Lattice constant c: calculated and measured

MgZn2-type YbCd2
- calculated, DFT (r2SCAN): 9.426 Å
- experiment: 9.596 Å (MgZn2 type (C14))

GdAgGe (P-62m)
- calculated, PBE0: 4.254 Å
- calculated, hybrid DFT (HSE06): 4.264 Å
- calculated, DFT-PBE: 4.266 Å
- calculated, DFT-PBEsol: 4.21 Å
- calculated, DFT (LDA): 4.167 Å
- experiment: 4.237 Å (single crystal, single-crystal X-ray diffraction)
- experiment: 4.241 Å (hexagonal ZrNiAl-type, single crystal, 300 K, powder XRD)
- experiment: 4.234 Å (diffraction)

GdMn4Al8 (I4/mmm)
- calculated, PBE+U: 5.047 Å
- experiment: 5.119 Å (CeMn4Al8 type)

V3S (I-42m)
- calculated, DFT (r2SCAN): 4.526 Å
- experiment: 4.589 Å (α (high-temperature), tI32)

high-temperature LaIr2Si2
- calculated, DFT-PBEsol: 9.919 Å
- calculated, DFT (r2SCAN): 9.994 Å
- experiment: 9.938 Å (powder XRD)

TlGaSe2 (I4/mcm)
- calculated, DFT (LDA): 6.314 Å
- calculated, DFT-PBE: 6.531 Å
- calculated, DFT-PBEsol: 6.391 Å
- calculated, DFT (r2SCAN): 6.456 Å
- experiment: 6.417 Å (TlSe type, high-pressure form II, X-ray diffraction)

MgMoN2 (P63/mmc)
- calculated, DFT (LDA): 10.74 Å
- calculated, DFT (r2SCAN): 10.52 Å
- calculated, hybrid DFT (HSE06): 10.49 Å
- calculated, DFT-PBEsol: 10.51 Å
- experiment: 10.472 Å (powder XRD)
- experiment: 10.55 Å (298 K, diffraction)

Li2SnF6 (P-31m)
- calculated, DFT-PBE: 4.631 Å
- calculated, DFT (r2SCAN): 4.554 Å
- calculated, DFT-PBEsol: 4.564 Å
- calculated, hybrid DFT (HSE06): 4.582 Å
- experiment: 4.56 Å (α, Li2ZrF6 type, low-temperature phase)
- experiment: 4.55 Å (α, Li2ZrF6 type, prepared at high pressure)

HfCo3B2 (P6/mmm)
- calculated, DFT (r2SCAN): 3.024 Å
- calculated, DFT-PBE: 3.06 Å
- experiment: 3.036 Å (diffraction)

AgAsS2 (R-3)
- calculated, DFT-PBEsol: 9.018 Å
- experiment: 9.12 Å (trechmannite, single crystal)
- experiment: 9.135 Å (trechmannite, synthetic, hexagonal axes)

W3P (I-42m)
- calculated, DFT (r2SCAN): 4.822 Å
- calculated, DFT-PBEsol: 4.816 Å
- experiment: 4.8 Å (α-V3S type)

SmScSi (I4/mmm)
- calculated, DFT-PBEsol: 15.68 Å
- experiment: 15.56 Å (diffraction)